Calculated properties

FrInH4 (I41/amd)
functional: r²SCAN shifted to the HSE06 gap
RI at 589 nm (polarization ⊥ c): 1.75
real part of the refractive index for E ∥ c at 589 nm: 1.74

CaAgIn2Br5 (Cmc21)
functional: r²SCAN+rVV10
mean atomic volume: 30.6 Å^3/atom

BaPd2SnBi (P2_1/m, no. 11)
functional: r²SCAN+rVV10
real dielectric function ε1(633 nm): -6.8
imaginary part of the dielectric constant at a wavelength of 633 nm: 14

Rb3Ac2PuTe6 (C2/m, no. 12)
functional: HSE06
theoretical electronic band gap: 2.16 eV

MoPd2Ag (P4/mmm, no. 123)
functional: r²SCAN
interband ε2 at 0.5 eV: 71
interband ε2 at 0.75 eV: 54
interband ε2 at 1 eV: 41
interband ε2 at 1.25 eV: 35
interband ε2 at 1.5 eV: 27
interband ε2 at 2 eV: 25

NbO2 (Pbca, no. 61)
functional: r²SCAN
4d orbital population per Nb atom (occupied states): 2.8
band center ε_4d − EF of occupied Nb states: -5.45 eV
2p orbital population per O atom (occupied states): 4.9
band center ε_2p − EF of occupied O states: -6.22 eV

C17H12ClNO (P-1, no. 2)
functional: r²SCAN+rVV10
2p orbital population per C atom (occupied states): 2.8
mean energy of the filled carbon 2p states measured from the valence band edge: -5.01 eV
1s orbital population per H atom (occupied states): 0.7
mean energy of the filled hydrogen 1s states measured from the valence band edge: -6.13 eV
2p orbital population per O atom (occupied states): 4.7
mean energy of the filled oxygen 2p states measured from the valence band edge: -2.97 eV

InRhCl6 (C2, no. 5)
functional: r²SCAN+rVV10
hole density-of-states effective mass: 5.9 m₀
effective DOS Nv (T = 300 K): 3.6e+20 cm^-3
splitting of the top two valence bands: 0.11 eV

Y2O3 (R-3c)
functional: HSE06
theoretical Eg (direct): 6.16 eV
theoretical band-gap energy (incl. SOC): 6.04 eV
experimental value: Y2O3 (Ia-3): band gap 5.6 eV (approximate value); Y2O3 (cubic, Ia-3): band gap 5.6 eV

LiGeNbO5 (Pnma)
functional: r²SCAN shifted to the HSE06 gap
static refractive index n(0): 1.91
ε∞: 3.64
refractive index at 589 nm: 1.94
long-wavelength Δn: 0.068
birefringence Δn at 589 nm: 0.073
Abbe number (νd): 34
experimental value: electronic permittivity 4.4 (single crystal, along c, polarized IR reflectance)

Zr4SnC2P (P-6m2, no. 187)
functional: r²SCAN
mean atomic volume: 17.0 Å^3/atom

PdPt12Sn3 (P4/mmm, no. 123)
functional: r²SCAN
interband ε2 at 3 eV: 17
interband ε2 at 5 eV: 6.8